DFT results

HSE06 hybrid DFT predicts that BaPtZn2Si (space group I4mm) has a volume of 20.9 Å³ per atom. GAM predicts that SiC (space group P4_2/mnm) has a volume of 10.6 Å³ per atom. In experiments on SiC (R3m), the volume is 10.34 Å³/atom (diffraction). WC gives MgTi2Zr (space group P4mm) a volume of 19.4 Å³ per atom. DFT (PBEsol) gives La2CoRh2Ni (space group C2/m) (+0.8% uniaxial strain along [010]) a volume of 16.8 Å³ per atom. r2SCAN-L predicts that Pd3Al (space group Immm) has a volume of 14.8 Å³ per atom. DFT (PBEsol) predicts that SrMgSb (space group I4/mmm) has a volume of 28.8 Å³ per atom. HSE06 hybrid DFT gives LaY3Sb2Se2 (space group Pm) (-1% biaxial strain in the (100) plane) a volume of 27.5 Å³ per atom. DFT (PBEsol) predicts that Rh2NiAl3 (space group P4/mmm) has a volume of 12.7 Å³ per atom.